At the PBE level, AgAlSSe (#9) (-1.5% biaxial strain parallel to (010)) shows a mean atomic volume of 23.0 Å³/atom. According to r2SCAN, CO2 (P42/mnm) has a density of 2.649 g cm⁻³, an average nearest-neighbor distance of 1.458 Å, a c of 2.135 Å and a shortest C–X distance (X any atom) of 1.458 Å. In the lab, CO2 (solid, Pa-3) shows a density of 1.53 g/cm³. According to LDA, a sheet of MoSSe (remark: doubtful) has a work function of 5.26 eV. According to PW91, CdSiNSb (#156) (uniaxial strain ∥ [1$\bar{1}$00]: +1.5%) has a frequency of the lowest Γ-point optical mode (negative values denote imaginary frequencies) of 65.01 1/cm. At the MS2 level, α-quartz silica (remark: doubtful: it includes the strain energy of another functional's geometry) shows an enthalpy of formation of -2.91 eV/atom. In experiments on SiO2 (P3221), the formation enthalpy is -910.9 kJ/mol (low quartz (α-quartz), 298 K). According to revTPSS, rutile tin dioxide (#136) (+0.8% biaxial strain parallel to (001)) has an effective mass of electrons of 0.17 m₀. In the lab, unstrained SnO2 (P42/mnm) shows an electron mass of 0.3 m_e (density-of-states). At the PBE+U level, LiCrCO4 (Pnma) shows a mean atomic volume of 9.7 Å³/atom. At the PBE level, Sc$_{5}$N$_{4}$P (#12) shows an enthalpy of formation of -1.69 eV/atom. At the PET-MAD-S 1.6 (machine-learned potential) level, β-tin nitride shows an enthalpy of formation of 0.20 eV/atom. According to PET-OMat-S (machine-learned potential), Ti$_{2}$NbC$_{2}$N (#107) has an elastic constant C$_{44}$ of 142.7 GPa. According to GFN1-xTB (tight binding), Ga$_{2}$AlAs$_{3}$ (#156) (-1.6% biaxial strain parallel to (10$\bar{1}$0)) has an E$_{strain}$ of 4.184 meV atom⁻¹ and a mean in-plane stress σ$_{∥}$ (positive = tensile) of -1.844 GPa. At the HSE06@PBE level, HfZr$_{2}$SiO$_{8}$ (#12) shows a calculated direct band gap of 4.413 eV. At the GLLB-SC level, InGa$_{3}$N$_{4}$ (#38) (-1.5% (010) biaxial strain, out-of-plane dimension fixed) shows an effective mass of electrons of 0.13 m₀. According to PBE+D3(BJ), In$_{2}$Ga$_{2}$AlSb$_{5}$ (#44) (+3% (001) biaxial strain, out-of-plane dimension fixed) has a mean in-plane stress σ$_{∥}$ (positive = tensile) of 2.720 GPa. At the SCAN level, Pd$_{4}$Au$_{3}$Ag$_{2}$In$_{3}$ (#164) shows a N(E) within ~0.4 eV of E$_{F}$ of 0.326 states/eV per atom. At the PBEsol level, manganese telluride (#194) (at p = 4 GPa) shows a mean atomic volume of 19.5 Å³/atom. Measurements on MnTe (P63/mmc) at ambient pressure find a volume of 24.89 Å³/atom (diffraction). According to PBE, Fe2Ta (P63/mmc) has a mean atomic volume of 12.9 Å³/atom. According to LDA, WTaS$_{2}$Se$_{2}$ (#156) has a D(E$_{F}$) of 0.492 states/eV per atom. According to PBE, Cs$_{2}$HF (#166) (uniaxial strain ∥ [0001]: -1.2%) has an E$_{strain}$ of 0.327 meV atom⁻¹ and a uniaxial stress (tension positive) of -0.209 GPa. At the PET-OMAD-S (machine-learned potential) level, NaCl-type zinc telluride shows a mean atomic volume of 22.7 Å³/atom. Measurements on ZnTe (F-43m) find a volume of 28.08 Å³/atom (diffraction). According to rSCAN, Pt$_{2}$Al$_{3}$ (#164) (at p = 15 GPa) has a mean atomic volume of 14.8 Å³/atom. At the PBE+D3(BJ) level, silver diphosphide (#14) shows a mean atomic volume of 18.2 Å³/atom. Measurements on it find a volume of 18.76 Å³/atom (diffraction). At the EAM (force field) level, PdCo$_{2}$Ni (#11) (-1% biaxial strain parallel to (100)) shows a mean atomic volume of 12.1 Å³/atom. According to PBE, Pd (Fm-3m) has a compression modulus of 167 GPa. In experiments on Pd (Fm-3m), the bulk modulus is 180.8 GPa (fcc). At the rev-vdW-DF2 level, HfZr$_{3}$S$_{8}$ (#121) shows a reciprocal of the direction-averaged inverse hole effective mass of 0.478 m₀. At the PBE0@PBE level, Ga$_{2}$AlN$_{3}$ (#156) ([0001] axis strained by +2.4%, remaining dimensions unchanged) shows a calculated direct band gap of 4.019 eV. In the lab, Ga2AlN3 (alloy, P63mc) shows a band gap of 4.09 eV (film, photoluminescence peak). According to PBE, EuCo$_{2}$Al$_{9}$ (#191) (uniaxial strain ∥ [1$\bar{1}$00]: +4.5%) has a net spin moment of 0.59 μB per atom. At the LDA level, BiGaO$_{3}$ (#161) shows a compression modulus of 141 GPa. At the PBEsol level, zinc-blende CdS (F-43m) shows a length of lattice vector a of 5.833 Å, a density of 4.836 g cm⁻³, an average nearest-neighbor distance of 2.526 Å, a minimum first-shell coordination distance d$_{min}$ of S of 2.526 Å and a longest center-to-vertex distance in the S coordination polyhedron of 2.526 Å. Measurements on it find a = 5.835 Å (zincblende) and a density of 4.826 g/cm³ (sphalerite). At the GFN1-xTB (tight binding) level, GeSi$_{3}$ (#6) (-4.5% biaxial strain parallel to (001)) shows a mean atomic volume of 21.2 Å³/atom. At the PBEsol level, potassium trifluorostannate(II) (#221) shows a double refraction (n$_{e}$ − n$_{o}$) of 0.000. According to PET-MAD-S 1.6 (machine-learned potential), PZT 50/50 (#107) (-1.6% biaxial strain parallel to (001)) has a mean atomic volume of 13.6 Å³/atom.